Computed values

## Sr4CoCuAg2N2 (I4/mmm)
LDA results
remark: doubtful: it includes the strain energy of another functional's geometry
energy of formation: -0.46 eV per atom

## TiTa₄Mo (C2/m, monoclinic)
HSE results
volume: 17.5 Å³ per atom

## ZrTa₂MoB₄ (Pmm2, orthorhombic)
PET-MAD-S 1.6 (machine-learned potential) results
shear modulus (Hill average): 166.1 GPa
Young's modulus (Hill average): 399.4 GPa
Poisson's ratio (Hill average): 0.202
longitudinal speed of sound in a polycrystal: 6.446 km/s
transverse speed of sound in a polycrystal: 3.939 km/s
elastic Debye temperature: 574.0 K

## MgAg2Al2 (C2/m), +1.2% biaxial strain in the (001) plane
GGA-PBEsol results
calculated band gap: 0.00 eV

## Fe₆PbSi (P4/mmm, tetragonal)
PET-OMat-S (machine-learned potential) results
elastic constant C44: 104.1 GPa
Poisson's ratio (Hill average): 0.309
longitudinal speed of sound in a polycrystal: 4.388 km/s
transverse speed of sound in a polycrystal: 2.307 km/s
elastic Debye temperature: 329.5 K

## tin(IV) selenide (I4̄2d, tetragonal), with the lattice vectors of GeSe₂
DD-r2SCANH results
calculated smallest direct gap: 2.310 eV
lab value: unstrained SnSe2 (P-3m1): smallest direct gap = 1.62 eV (optical measurement)

## ZnWN₂ (P6₃mc, hexagonal)
r2SCAN+SOC results
density of states within about 0.2 eV of the Fermi level: 0.022 states/eV per atom

## TiPd₇ (Fm3̄m, cubic), +3% isotropic strain within the (001) plane
r2SCAN+SOC results
density of states within about 0.2 eV of the Fermi level: 0.942 states/eV per atom
energy relative to the unstrained cell: 12.02 meV/atom
mean in-plane stress, positive in tension: 4.322 GPa

## InAl4P5 (I-4)
HSE results
energy of formation: -0.65 eV per atom

## Be₄Se₃O (Amm2, orthorhombic)
r²SCAN results
lowest optical phonon at the zone centre (negative if imaginary): -388.3 cm⁻¹
mean electronic relative permittivity: 5.211
long-wavelength refractive index (mean over directions): 2.283

## aluminum monotelluride (R3̄m, rhombohedral)
AFQMC results
cohesive energy: 3.490 eV/atom

## Li₂Al₂TeSe₃ (C2, monoclinic)
SCAN results
volume: 24.7 Å³ per atom

## In₅GaP₅As (P3m1, trigonal), (112̄0) plane strained biaxially by +2%, remaining dimensions unchanged
PET-OMat-S (machine-learned potential) results
lowest optical phonon at the zone centre (negative if imaginary): 33.52 cm⁻¹

## ilmenite-type LN, +1% isotropic strain within the (112̄0) plane
GGA-PBEsol results
calculated band gap: 3.93 eV
lab value: unstrained LiNbO3 (R3c): band gap = 4.0 eV (approximate value)

## Cs2CdMgI2Br4 (I4/mmm)
r²SCAN results
mean electronic relative permittivity: 3.610
long-wavelength refractive index (mean over directions): 1.900

## HfTi₂SiC₄ (P3m1, trigonal), (0001) plane strained biaxially by +1.6%, remaining dimensions unchanged
TM results
energy relative to the unstrained cell: 7.738 meV/atom
mean in-plane stress, positive in tension: 6.072 GPa

## Ag₄TiGeS₆ (P1, triclinic)
r²SCAN results
remark: doubtful
hole mass (harmonic mean over directions): 2.309 m_e

## BaCdOS (P6₃mc, hexagonal)
r2SCAN+D3(BJ)-ATM results
energy of formation: -1.94 eV per atom

## BaNiAs (P6̄m2, hexagonal)
HSE results
energy of formation: -0.80 eV per atom

## ordered Sc₀.₅Al₀.₅N (P4/mmm, tetragonal), +3.6% isotropic strain within the (001) plane
GW (G0W0@PBE) results
calculated band gap: 1.77 eV

## Y₃TeS₂ (P3̄m1, trigonal)
r2SCAN+SOC results
energy of formation: -2.03 eV per atom

## CuCNTe (R3m)
vdW-DF-cx results
calculated band gap: 1.48 eV

## AuCoO₂ (P6₃/mmc, hexagonal)
HSE results
volume: 10.9 Å³ per atom

## NaCl-type cadmium sulphide, +1% isotropic strain within the (110) plane
GGA-PBEsol results
energy relative to the unstrained cell: 1.422 meV/atom
mean in-plane stress, positive in tension: 1.361 GPa